Calculated properties

At the HSE06 hybrid DFT level, a HfTi2Pt4Sb4(101) slab in I-42m (terminated by a half layer of Sb, with Pt beneath, from the bulk band edges) shows a CBM depth below vacuum of 3.5 eV.

According to HSE06 hybrid DFT, a MgP2(001) slab in P4_32_12 (Mg-terminated, with P beneath, from the bulk band edges) has a CBM depth below vacuum of 2.9 eV.

According to HSE06 hybrid DFT, the (110) surface of rock-salt SrSe in Fm-3m (ending in SrSe over SrSe, from the bulk band edges) has a CBM depth below vacuum of 2.0 eV. Experimentally, SrSe (Fm-3m) has an electron affinity of 1.77 eV (temperature dependence of conductivity and thermionic emission).

According to r2SCAN meta-GGA, the (001) surface of KY2CuS4 in Cmcm (ending in S over Y, from the bulk band edges) has a CBM depth below vacuum of 3.9 eV.